Within PET-OMat-S (machine-learned potential), KLiTe [P4/nmm] (+2% [001] uniaxial strain) is found to have a volume of 30.7 Å^3/atom. When unstrained KLiTe (P4/nmm) is measured, the volume is 30.12 Å³/atom (diffraction).
Within MS2, rock-salt SrTe [Fm-3m] (at 0.5 GPa) is found to have a volume of 37.0 Å^3/atom.